{"compound": "PbTi2SnO6", "space_group": "P4/mmm", "method": "GGA-PBE", "volume [Å³ per atom]": 12.4}
{"compound": "W2VSi6", "space_group": "C2/m", "method": "PET-OMat-S (machine-learned potential)", "volume [Å³ per atom]": 13.4}
{"compound": "RhAgCu2", "space_group": "Pmm2", "method": "PET-OMat-S (machine-learned potential)", "volume [Å³ per atom]": 14.1}
{"compound": "Fe2CoNi", "space_group": "P2/m", "system": "[010] axis strained uniaxially by -1%", "method": "EAM (force field)", "volume [Å³ per atom]": 11.4}
{"compound": "ScGaAs2", "space_group": "R-3m", "method": "PW91", "volume [Å³ per atom]": 20.7}
{"compound": "WRu3O8", "space_group": "P2/m", "system": "ε_biax = +1.5% in the (001) plane", "method": "PET-MAD-S 1.6 (machine-learned potential)", "volume [Å³ per atom]": 10.8}
{"compound": "rocksalt ScS", "method": "GGA-PBEsol", "volume [Å³ per atom]": 17.0, "observed": "volume 17.23 Å³/atom (diffraction)"}
{"compound": "MoCoAl4", "space_group": "R-3m", "method": "PET-OMat-S (machine-learned potential)", "remark": "doubtful: it relaxed to a cell whose proportions differ from the given one's by over 8%", "volume [Å³ per atom]": 16.3}
{"compound": "B2 RuAl", "method": "PET-MAD-S 1.6 (machine-learned potential)", "volume [Å³ per atom]": 13.2, "observed": "volume 13.39 Å³/atom (diffraction)"}
{"compound": "LiCoSc2", "space_group": "Fm-3m", "method": "GGA-PBEsol", "volume [Å³ per atom]": 16.0}
{"compound": "HfZrO4", "space_group": "P-4m2", "method": "GGA-PBEsol", "volume [Å³ per atom]": 10.9}
{"compound": "Ge7C", "space_group": "P3m1", "method": "PET-MAD-S 1.6 (machine-learned potential)", "volume [Å³ per atom]": 20.1}